DFT results

r²SCAN predicts that Cs-I has a c44 of 1.24 GPa and a ν (Hill average) of 0.341. Measurements on it find a C44 of 1.48 GPa (bcc, single crystal, 78 K) and a Poisson's ratio of 0.295 (bcc, 298 K).

LDA predicts that BeLu2P2S (P-6m2, no. 187) has a calculated energy band gap of 0.75 eV.

GGA-PBE predicts that ordered Sn0.1Si0.4Ge0.5 (R3m, no. 160) (+2% isotropic strain within the (11-20) plane) has an energy relative to the unstrained structure of 7.896 meV per atom and an average in-plane normal stress (+ tensile, − compressive) of 2.652 GPa.

LDA predicts that a two-dimensional crystal of lead oxide PbO (under an in-plane biaxial strain of +1%) has an ionization energy of 4.99 eV.

GGA-PBE gives ZrTiO4 (P-4m2) (remark: doubtful) a m_h* (harmonic average over directions) of 1.159 m0.

PET-OMat-S (machine-learned potential) predicts that InAlAsSb (R3m, no. 160) has a ΔE_f of -0.17 eV per atom.

PET-MAD-S 1.6+D3(BJ) (machine-learned potential) predicts that the potassium gold sulfide KAu3S2 (C2/m, no. 12) (remark: doubtful: it relaxed to a cell whose proportions differ from the given one's by over 8%) has a bulk modulus B_0 of 34 GPa.

GGA-PBEsol predicts that the gallium magnesium indium oxide GaMgInO4 (R3m, no. 160) has a ΔE_f of -2.07 eV per atom.

EAM (force field) predicts that NiAgAl3 (P3m1) (+3.6% biaxial strain in the (0001) plane, other dimensions held) (remark: doubtful: it relaxed to a cell whose proportions differ from the given one's by over 8%) has an energy relative to the unstrained structure of 19.57 meV per atom and an average in-plane normal stress (+ tensile, − compressive) of 4.461 GPa.

MACE-MPA-0 (machine-learned potential) predicts that IrCoNi6Si8 (Pm) has a lowest Γ-point phonon frequency excluding acoustic modes (imaginary reported as negative) of 88.22 1/cm.

LDA predicts that Al2TeSe (R3m) (remark: doubtful) has a CBM effective mass of 0.37 m0.

GGA-PBEsol predicts that Ca4GeBr4 (P-43m, no. 215) has a ΔE_f of -1.42 eV per atom.

HSE06@PBE gives InSi2TaO8 (I-4m2, no. 119) (in the unit cell of BiSi2TaO8) a calculated E_g^dir of 5.164 eV.

GGA-PBEsol gives Cu2GaAl2 (P3m1) (at 2 GPa) an a of 4.077 Å, a lattice parameter c of 4.936 Å, a ρ of 5.862 g/cc, a mean nearest-neighbour (NN) spacing of 2.435 Å, a distance from aluminum to the closest atom in its first coordination shell of 2.430 Å and a maximum first-shell Al–neighbour separation r_max of 2.928 Å.

PET-MAD-S 1.6 (machine-learned potential) predicts that the copper mercury lead telluride Cu2HgPbTe4 (I-42m, no. 121) has a volume of 31.4 Å^3/atom.

GGA-PBEsol predicts that ordered Sc0.8Al0.2N (R-3m, no. 166) (remark: doubtful: the gap is so narrow that the bands may be crossed or inverted) has a calculated E_g^dir of 1.266 eV.

PET-OMat-S (machine-learned potential) gives stannite Cu2CdSnTe4 a volume of 31.1 Å^3/atom.

GGA-PBE gives cubic SrTiO3 (Pm-3m, no. 221) (-2% isotropic strain within the (001) plane) an energy relative to the unstrained structure of 11.64 meV per atom and an average in-plane normal stress (+ tensile, − compressive) of -7.853 GPa.

PET-MAD-S 1.6+D3(BJ) (machine-learned potential) predicts that WMoS2Se2 (P3m1) (+0.75% biaxial strain in the (0001) plane) has a volume of 19.5 Å^3/atom.

GGA-PBEsol predicts that MgNi3O4 (R-3m) (-1.2% biaxial strain in the (11-20) plane) (remark: doubtful) has a calculated energy band gap of 0.73 eV.

GGA-PBEsol predicts that the tantalum iridium silicide TaIrSi (Pnma, no. 62) has an a of 6.367 Å, a b-axis length of 3.777 Å, a lattice parameter c of 7.257 Å, a ρ of 15.27 g/cc and a mean nearest-neighbour (NN) spacing of 2.477 Å. In experiments on it, a = 6.381, b = 3.787, c = 7.268 Å (diffraction, on the paper's own axes).

HSE gives GaBP2 (P-4m2, no. 115) (at 15 gigapascals) (remark: doubtful: the step to a band edge, which was taken from another method's bands, may not hold here) a calculated E_g^dir of 1.150 eV.

PET-OMat-S (machine-learned potential) gives CuAu-ordered In0.5Ga0.5P a c44 of 48.41 GPa, a ν (Hill average) of 0.266, a H_V (empirical estimate) of 5.631 GPa, a polycrystalline longitudinal sound velocity of 5.186 km s⁻¹, a polycrystalline shear wave velocity of 2.930 km s⁻¹ and an elastic-constant Debye temperature T_D of 338.4 K.

GGA-PBE gives a two-dimensional crystal of InSbS3 a calculated energy band gap of 1.01 eV.